Computed values

[SevenNet-0 (machine-learned potential)] Ge1 Ni6 Si2 (P-62m, no. 189) (remark: without LO-TO splitting): top zone-centre optical mode = 349 cm⁻¹
[GGA-PBE] Na1 Se2 Yb1 (R-3m, no. 166), uniaxial strain ∥ [1-100]: -3%, transverse dimensions constant (remark: without LO-TO splitting): top zone-centre optical mode = 189 cm⁻¹ [observed: unstrained Na1 Se2 Yb1 (R-3m): highest zone-centre phonon 172.8 cm⁻¹ (single crystal, 3.3 K, Raman)]